| Formula | Symmetry | System | experiment | Functional | Remark | Result |
|---|---|---|---|---|---|---|
| rhombohedral bismuth ferrite | - | -1% (11-20) biaxial strain | unstrained BiFeO3 (rhombohedrally distorted perovskite, R3c): ordered moment 4.11 μB (single crystal, for Fe) | mTASK | - | largest spin moment on one atom 4.192 μB |
| hafnium diselenide (HfSe2) | R-3m | - | - | rev-vdW-DF2 | - | formation energy -1.3 eV/atom |
| Ir3Ru2NiBa3As6 | F222 | +2.4% (100) biaxial strain | - | hybrid DFT (HSE06) | - | calculated band gap 0.0 eV |
| C3H12AlN | R3m | +3.6% (11-20) biaxial strain | - | HSE06+D3 | - | calculated band gap 6.6 eV |
| GaCoSc2 | P4/mmm | - | - | MS-B86bl | - | magnetic moment 0.2 μB/atom |
| As4Se2S3 | C2/c | -1.2% uniaxial strain along [100] | - | r²SCAN+rVV10 | - | electron effective mass 0.54 m_e |
| Fe5BGe2 | I4/mcm | +3% (100) biaxial strain | - | DFT (r2SCAN) | - | volume 12 Å³/atom |
| Bi2CdK2Rb2 | R-3m | -1% (10-10) biaxial strain | - | hybrid DFT (HSE06) | - | calculated smallest direct gap 0.975 eV |
| ferroelectric lithium tantalate | - | +2% strain along [1-100], no Poisson relaxation | unstrained LiTaO3 (R3c): band gap 4.7 eV | TASK | - | calculated band gap 4.8 eV |
| C10H8 | P21/c | at 0.5 GPa | - | DFT (LDA) | - | electron effective mass 3.42 m_e |
| silver antimony sulfide (AgSbS2) | Pnma | pressurized to 3 GPa | - | DFT (r2SCAN) | - | onset of strong absorption (10 per μm) 2.005 eV; reflectance at 589 nm 39.99 %; refractive index at 589 nm 4.330; extinction coefficient at 589 nm 0.675; refractive index at 193 nm 1.781; extinction coefficient at 193 nm 1.851 |
| SnPdSe4 | C2/m | initial structure: C2/m | - | rVV10 | - | shear modulus (Hill average) 18.06 GPa; Young's modulus (Hill average) 47.85 GPa; Poisson's ratio (Hill average) 0.325 |
| ZrTiO4 | I-4m2 | - | - | DFT (LDA) | - | volume 13 Å³/atom |
| Mn4PtNi5 | C2/m | - | - | SevenNet-0 (machine-learned potential) | - | formation energy -0.1 eV/atom |
| Hg5MgTe6 | P3m1 | - | - | PBEsol+D3(BJ) | - | volume 33 Å³/atom |
| Ba6Ni5O15 | R32 | +1% biaxial strain in the (10-10) plane | - | hybrid DFT (HSE06) | - | calculated band gap 2.4 eV |
| Cr2AlInSe6 | Cm | spins alternating (001) planes | - | DFT (LDA) | - | magnetic moment 0.0 μB/atom |
| krypton (Kr) | Fm-3m | pressurized to 4 GPa | Kr (solid, Fm-3m) at ambient pressure: band gap 11.61 eV | rVV10 | - | calculated smallest direct gap 7.106 eV |
| Ca4SrBaP2As2 | I4mm | - | - | DFT-PBEsol | - | lowest optical phonon at the zone centre (negative if imaginary) -29.75 cm⁻¹; mean electronic relative permittivity 6.607; long-wavelength refractive index (mean over directions) 2.570 |
| NiS2 | R-3m | - | NiS2 (cubic pyrite, Pa-3): band gap 0.5 eV (optical spectroscopy) | HSE06+D3(BJ) | doubtful: it relaxed to a cell whose proportions differ from the given one's by over 8% | calculated band gap 0.5 eV |
| B5N3As2 | Cm | - | - | DFT-PBEsol | - | volume 9 Å³/atom |
| CuAl3As2Te2 | P-4m2 | - | - | DFT (LDA) | - | volume 24 Å³/atom |
| Ba2UNiO6 | Fm-3m | - | - | DFT-PBEsol | - | shear modulus (Hill average) 56.16 GPa; Young's modulus (Hill average) 147.2 GPa; elastic constant C11 202.7 GPa; elastic constant C12 92.49 GPa; elastic constant C44 56.86 GPa; largest spin moment on one atom 1.460 μB |
| CaGaNO | Pca21 | - | - | DFT-PBEsol | - | median energy of the optical transitions 7.150 eV |